Within r2SCAN, tetragonal GaMnPd2 (space group I4/mmm, tetragonal) is found to have a largest atomic moment of 4.05 μB, a magnetisation of 0.88 T, a size of the spin polarisation at Fermi level of 20 % and a lead of parallel spins over the best other order of 25 meV per magnetic atom.
monoclinic Ca2CuO6Os (space group P2_1/c, monoclinic) was studied in r2SCAN, where its largest atomic moment equals 0.83 μB, its magnetisation equals 0.10 T and its size of the spin polarisation at Fermi level equals 100 %.
monoclinic CuGaO5P (space group C2/c, monoclinic) was studied in r²SCANh, where its largest atomic moment equals 0.73 μB, its magnetisation equals 0.00 T and its lead of parallel spins over the best other order equals -2 meV per magnetic atom.
Within r2SCAN, Ba2CrNpO6 (space group P4/mmm) is found to have a largest atomic moment of 2.44 μB, a magnetisation of 0.00 T and a lead of parallel spins over the best other order of -34 meV per magnetic atom.
Measurements on Ba2NiMoO6 (Fm-3m) find an ordered moment of 2.04 μB (for Ni, neutron powder diffraction). Within r²SCAN+U, double perovskite Ba2NiMoO6 (space group Fm-3m) is found to have a largest atomic moment of 1.72 μB, a magnetisation of 0.00 T and a lead of parallel spins over the best other order of -14 meV per magnetic atom.
In the lab, Br3CsMn (P63/mmc) shows an ordered moment of 3.5 μB (CsNiCl3 type, for Mn, 4.5 K). hexagonal Br3CsMn (space group P6_3/mmc, hexagonal) was studied in r²SCAN+rVV10, where its largest atomic moment equals 4.46 μB, its magnetisation equals 0.00 T and its lead of parallel spins over the best other order equals -38 meV per magnetic atom.
Rb2FeO4 (space group Pnma) was studied in r²SCAN+U (remark: the magnetic order is undecided), where its largest atomic moment equals 1.43 μB, its magnetisation equals 0.00 T and its lead of parallel spins over the best other order equals 0.0 meV per magnetic atom.
Within r²SCAN+rVV10, tetragonal HgMn3Te4 (space group I-42m, tetragonal) is found to have a largest atomic moment of 4.34 μB, a magnetisation of 0.00 T and a lead of parallel spins over the best other order of -84 meV per magnetic atom.